{"formula": "Zn2Hg2STe3", "sg": "P3m1", "xc": "r²SCAN", "bulk modulus B [GPa]": 48}
{"formula": "gold aluminum indium selenide (AuAl₃In₂Se₈)", "sg": "P4̄", "xc": "HSE06", "density [g/cc]": 5.113, "nearest-neighbor distance averaged over all atoms [Å]": 2.427, "lattice constant a [Å]": 5.656, "lattice parameter c [Å]": 11.57, "mean bond length between the Au site and its 4 nearest neighbours [Å]": 2.621}
{"formula": "intermetallic SnFe₃", "sg": "Pm3̄m", "xc": "PBEsol", "elastic modulus C12 [GPa]": 148.3, "elastic modulus C44 [GPa]": 107.2, "largest local magnetic moment (spin contribution) [Bohr magnetons]": 2.199, "Hill-averaged Poisson ratio": 0.322, "polycrystalline longitudinal elastic wave velocity v_l [km/s]": 5.406, "transverse sound velocity v_t of the polycrystalline aggregate [km/s]": 2.768, "experiment": "SnFe3 (D0_19, P63/mmc): ordered moment = 2.27 μB (for Fe, 77 K)"}
{"formula": "W2Mo2S2Te5Se", "sg": "Cm", "xc": "HSE06+D3", "computed direct gap E_g,dir [eV]": 1.552}
{"formula": "CS₂", "sg": "Cmce", "case": "under 2 GPa", "xc": "rev-vdW-DF2", "strong optical absorption onset E_onset at 10 μm⁻¹ [eV]": 2.638, "R(589 nm) [%]": 26.25, "n(589 nm)": 3.101, "k (589 nm)": 0.000, "n(193 nm)": 1.702, "k (193 nm)": 0.268}
{"formula": "NiGeO₃", "sg": "R3̄", "case": "ordered R3̄ structure with 25% unlike-atom pairs", "xc": "PBEsol+DMFT", "computed electronic band gap [eV]": 4.5}
{"formula": "C18H14N2S4", "sg": "P21/c", "xc": "DD-r2SCANH", "computed electronic band gap [eV]": 3.9}
{"formula": "TaCoGe", "sg": "Pnma", "xc": "PBE", "lattice constant a [Å]": 6.315, "b [Å]": 3.754, "lattice parameter c [Å]": 7.147}
{"formula": "BaAu₂SiS₃Se", "sg": "C2", "case": "ordered C2 structure with 40% unlike-atom pairs", "xc": "LDA", "remark": "doubtful: it includes the strain energy of another functional's geometry", "E_rel (reference: P1 ordering, 50% unlike pairs) [meV atom⁻¹]": -2.042}
{"formula": "Ba₂HfOS₃", "sg": "Immm", "xc": "PBEsol", "heat of formation [eV/atom]": -2.4}
{"formula": "hafnium nickel bismuth antimonide (Hf₄Ni₄BiSb₃)", "sg": "Amm2", "xc": "r2SCAN+rVV10", "atomic volume [Å³ per atom]": 21}
{"formula": "double perovskite Cs₂AgAuCl₆", "sg": "I4/mmm", "case": "+1.6% [001] uniaxial strain", "xc": "PBEsol", "reciprocal of the direction-averaged inverse hole effective mass [m_e]": 0.331, "E(ε) − E(0) [meV atom⁻¹]": 0.495, "uniaxial stress σ (positive in tension) [GPa]": 0.438}
{"formula": "In2Al5As4Bi3", "sg": "R3m", "xc": "PET-OMat-S (machine-learned potential)", "heat of formation [eV/atom]": -0.1}
{"formula": "barium bismuth sulfide (Ba₄Bi₂S)", "sg": "I4/mmm", "case": "under 4.5 GPa", "xc": "SG4", "atomic volume [Å³ per atom]": 38}
{"formula": "intermetallic CrFe₄Rh", "sg": "F4̄3m", "xc": "PBEsol", "remark": "doubtful", "computed electronic band gap [eV]": 0.0}
{"formula": "intermetallic HfPd₂In", "sg": "P4/mmm", "xc": "PBEsol+DMFT", "computed electronic band gap [eV]": 0.0, "experiment": "HfPd2In (Heusler, Fm-3m): band gap = 0 eV (a metal, no gap)"}
{"formula": "intermetallic LiNbPt₂", "sg": "P4/mmm", "xc": "r²SCAN", "N(E) within ~0.2 eV of E_F [states/eV per atom]": 0.578}
{"formula": "cadmium cobalt aluminum oxide (CdCoAl₄O₈)", "sg": "F4̄3m", "xc": "PBEsol", "net spin moment [μB/atom]": 0.2}
{"formula": "potassium actinium bismuth telluride (K₂AcBiTe₄)", "sg": "P2/m", "xc": "HSE06", "computed direct gap E_g,dir [eV]": 2.151}
{"formula": "rubidium calcium chloride (RbCaCl₃)", "sg": "P4/mbm", "xc": "HSE06", "m_e* [m_e]": 0.42}
{"formula": "hafnium titanium telluride (HfTiTe₄)", "sg": "Imma", "xc": "rVV10", "heat of formation [eV/atom]": -0.7}
{"formula": "Ruddlesden–Popper Sr₃Ti₂O₇", "case": "(110)-plane biaxial strain: -3%", "xc": "PBEsol", "atomic volume [Å³ per atom]": 12, "experiment": "unstrained Sr3Ti2O7 (I4/mmm): volume = 12.92 Å³/atom (diffraction)"}
{"formula": "strontium chromium oxide (SrCrO₂)", "sg": "P4/mmm", "xc": "PET-OMat-S (machine-learned potential)", "remark": "not the ground state", "bulk modulus B [GPa]": 105}
{"formula": "lanthanum cobalt oxide (La₃CoO)", "sg": "Pm3̄m", "xc": "MVS", "computed electronic band gap [eV]": 0.0}